## Al₂PtSr in R3̄m, (112̄0) surface plane, 4.3 Å film
HSE06 results
remark: doubtful: it includes the strain energy of another functional's geometry
surface formation energy: 1.03 J/m^2

## BiAgSrSe₃ in P2₁/m, (010) surface plane, 10.4 Å film
HLE17 results
electron affinity: 4.75 eV

## ZnNi₂Sc₂, (010)-oriented film, about 8 Å thick (on the ordered crystal's own axes)
r²SCAN results
work function φ: 3.91 eV

## InZr₃B in Pm3̄m, neutral v_B center, 35-atom cell, from the pure elements
LDA results
remark: doubtful: it includes the strain energy of another functional's geometry
formation energy: 1.89 eV

## BaSr2Ag12 in Fmmm
PBEsol results
mean Ba–neighbor distance (16 nearest neighbors): 3.550 Å

## wolframite-type MgWO4 in P2/c, (001) surface, 4.9 Å film
PBE0@PBE results
electron affinity: 2.32 eV

## BiY₂O₂ in I4/mmm, Pd_Bi center, 1 in 5
r²SCAN results
lattice parameter a: 3.872 Å
lattice parameter c: 13.28 Å
avg. dopant–NN distance (20 neighbors): 3.772 Å
volume change per atom: -1.370 %

## ordered Li₂TlAlSe₂.₅S₁.₅ in P1
r²SCAN results
hole effective mass (harmonic mean over directions): 0.666 m₀

## Ca2SiS4 in Fddd
r2SCAN+D3(BJ)-ATM results
computed bandgap: 3.00 eV

## Cu₂NiLa in R3m, (112̄0) surface plane, 6.2 Å film
PBEsol results
work function φ: 3.66 eV

## LaCoGe2 in Cmcm, (001) surface, 12.6 Å film
r2SCAN+rVV10 results
remark: doubtful: it includes the strain energy of another functional's geometry
surface formation energy: 1.43 J/m^2

## Pb2SeTe in Pmn21, (100) surface, 9.1 Å film
r²SCAN results
computed smallest valence-to-conduction band gap at the same k-point: 1.181 eV
expt.: bulk PbSe0.5Te0.5 (alloy, Fm-3m): band gap 0.3 eV (300 K, optical gap)